According to rVV10, In2S2BrI (Cm) has a bulk elastic modulus of 21 GPa. According to MACE-MPA-0 (machine-learned potential), La3SnC (I4mm, #107) (remark: doubtful: it relaxed to a cell whose proportions differ from the given one's by over 8%) has a formation energy per atom of -0.34 eV atom⁻¹. According to SevenNet-0+D3(BJ) (machine-learned potential), KScS2 (R-3m, #166) has a volume per atom of 22.5 Å3/atom. Experimentally, it has a volume of 22.76 Å³/atom (292 K, diffraction). According to MACE-MPA-0 (machine-learned potential), Cs2NiPdCoS4 (C2/m, #12) (remark: doubtful: it relaxed to a cell whose proportions differ from the given one's by over 8%) has a volume per atom of 27.4 Å3/atom. According to MACE-MPA-0 (machine-learned potential), Mg2ScPd3 (P4/mmm, #123) (remark: without LO-TO splitting) has a highest-frequency Γ mode without LO–TO splitting of 278 cm-1. According to PBEsol, Zn3S2Te (I-4m2, #119) has a calculated minimum direct band gap of 1.123 eV. According to vdW-DF3-opt1, ScSb3Se4Te2 (Pm, #6) has a formation energy per atom of -0.51 eV atom⁻¹. At the PBEsol level, CaY4Se7 (Cm) shows a volume per atom of 25.3 Å3/atom. At the PBEsol level, Ti2Pt2InSb (I-42d, #122) shows a hole effective mass mh* harmonically averaged over directions of 0.785 m_0, a G_VRH of 56.61 GPa, an E_Hill of 150.6 GPa, a second-order elastic constant C11 of 209.8 GPa, a second-order elastic constant C12 of 117.1 GPa and a second-order elastic constant C13 of 117.4 GPa. According to PBEsol, Mg2LaAgF8 (I4/mmm, #139) has an εs of 14.4. At the LDA level, TaRhPb (F-43m, #216) shows a lowest Γ-point phonon frequency excluding acoustic modes (imaginary reported as negative) of 141.2 cm-1. According to r2SCAN, CoAl (P6/mmm, #191) has a volume per atom of 14.2 Å3/atom. According to r2SCAN, ordered Sc0.25Ga0.25Al0.5N (Pmm2, #25) (biaxially strained by +2% in the (001) plane) has a total energy per atom referenced to zero strain of 5.902 meV atom⁻¹ and a mean in-plane stress σ∥ (positive = tensile) of 3.944 GPa. At the PBEsol level, wurtzite Si0.5Ge0.5 (P6_3mc, #186) shows a volume per atom of 21.2 Å3/atom. At the PBEsol level, PtAgCu2 (I4/mmm, #139) shows a lowest Γ-point phonon frequency excluding acoustic modes (imaginary reported as negative) of 114.5 cm-1. According to optB88-vdW, Zr3PdAu5Al3 (Imm2, #44) has a calculated energy band gap of 0.00 eV.